First-principles data

## RbLuSb2O7 in Imma
DFT (r2SCAN) results
bulk modulus K: 159 GPa

## tetragonal Nb11O13 (niobium oxide) in P4/mmm, No. 123
DFT (r2SCAN) results
mass per unit volume: 6.89 g/cm3
signed distance to the hull of all other phases (positive above): 24 meV atom⁻¹
crystal binding energy relative to isolated atoms: 6.83 eV/atom
electronic DOS g(EF): 0.19 per eV per atom

## trigonal Ni-Pt compound Ni2Pt7 in P-31m, No. 162
DFT (r2SCAN) results
G: 87 GPa
Young's modulus of elasticity: 234 GPa

## monoclinic Ir3BSb in P21/m, No. 11
r²SCAN+rVV10 results
atomic volume: 16 Å3/atom

## CoPd2CuGe2 in C2/m, double counting: fixed, bands: r2scan, kelvin: 600
r²SCAN+DMFT at 600 K with a fixed double counting results
DMFT magnetic-ion character of the band-edge states (lesser of the two edge values, 0 if there is no gap or a broad band defines it): 0.00 %

## trigonal Mg3O2 (magnesium oxide) in P-3m1, No. 164
DFT (r2SCAN) results
formation energy per atom: -2.3 eV/atom

## Cr2NiIr3 in P-62m, (21-30) surface
DFT (r2SCAN) results
E_surf: 2.7 J/m^2

## tetragonal ordered MgTe0.5Se0.5 in I-42d, No. 122
hybrid DFT (HSE06) results
calculated band gap: 3.3 eV

## ZnTi2Te4 in Fd-3m
DFT (r2SCAN) results
total magnetic moment per atom: 0.3 μ_B/atom

## triclinic Cu2SiO5 in P-1, No. 2
DFT (r2SCAN) results
largest atom-resolved magnetic moment: 0.61 μ_B
spontaneous magnetization: 0.00 T
energy gain of the FM state over the most stable alternative spin configuration: -47 meV per magnetic atom

## tetragonal Mn2Ti3N5 (manganese titanium nitride) in I4/mmm, No. 139
DFT (r2SCAN) results
mass per unit volume: 5.64 g/cm3
signed distance to the hull of all other phases (positive above): 20 meV atom⁻¹
crystal binding energy relative to isolated atoms: 5.83 eV/atom
electronic DOS g(EF): 0.26 per eV per atom

## rhombohedral ZnHfF6 (zinc hafnium fluoride) in R-3, No. 148, no spin
DFT (r2SCAN) results
mass per unit volume: 5.13 g/cm3
crystal binding energy relative to isolated atoms: 5.15 eV/atom

## monoclinic Pb2TiO6 (lead titanium oxide) in P2/c, No. 13
r²SCAN+rVV10 results
formation energy per atom: -1.8 eV/atom

## orthorhombic FeNiSi (iron nickel silicide) in Pnma, No. 62
DFT-PBEsol results
remark: the magnetic order is undecided
total magnetic moment per atom: 0.0 μ_B/atom

## bridgmanite (MgSiO3), compare: structure
DFT (LDA) results
LDA equilibrium volume: 7.95 Å3/atom
LDA-calculated formation enthalpy ΔHf at 0 K: -3.055 eV/atom
experimental value: volume = 8.13 Å³/atom (diffraction), formation enthalpy = -1445.1 kJ/mol (perovskite, 298.15 K)

## monoclinic OsSbO4 in P21/m, No. 11
DFT (r2SCAN) results
calculated band gap: 0.6 eV

## trigonal La2PtBiSb (lanthanum platinum bismuth antimonide) in P3m1, No. 156
r²SCAN+D4 results
atomic volume: 30 Å3/atom

## rhombohedral NaClF2 in R-3m, No. 166, (02-21) slab
DFT (r2SCAN) results
remark: perhaps lowered by a distortion
E_surf: 0.2 J/m^2

## orthorhombic Li3Ni2N2 (lithium nickel nitride) in Pmm2, No. 25
DFT (r2SCAN) results
mass per unit volume: 3.27 g/cm3
signed distance to the hull of all other phases (positive above): 57 meV atom⁻¹
crystal binding energy relative to isolated atoms: 3.70 eV/atom
electronic DOS g(EF): 0.27 per eV per atom

## cubic LaF3 (lanthanum fluoride) in Fm-3m, No. 225
DD-RSH-CAM with spin-orbit coupling results
calculated band gap: 11.1 eV
experimental value: LaF3 (P-3c1): optical gap = 10.1 eV (295 K, synchrotron VUV absorption edge)

## trigonal Zn2SnSbAsTe in P3m1, No. 156, (11-20) slab
r²SCAN+rVV10 results
E_surf: 0.5 J/m^2

## KBa2BiFe4O10 in P63mc
hybrid DFT (HSE06) results
calculated band gap: 3.7 eV

## SrGe2VO6 in Pbcn
r²SCAN+U results
formation energy per atom: -2.3 eV/atom

## Fe11O16 in Cm
r²SCAN+U results
G: 61 GPa
Young's modulus of elasticity: 161 GPa